{"compound": "MoAl2", "space_group": "P6/mmm", "method": "PET-OMat-S (machine-learned potential)", "average volume per atom [Å3/atom]": 15}
{"compound": "tetragonal NbRuAl₂", "space_group": "I4̄m2, #119", "method": "r2SCAN+rVV10", "remark": "doubtful: it includes the strain energy of another functional's geometry", "E_f [eV/atom]": -0.4}
{"compound": "B2 MgAg", "experiment": "volume 18.00 Å³/atom (diffraction)", "method": "PBEsol", "average volume per atom [Å3/atom]": 18}
{"compound": "trigonal MgGeN₂", "space_group": "P3m1, #156", "method": "PET-OMAD-S (machine-learned potential)", "average volume per atom [Å3/atom]": 12}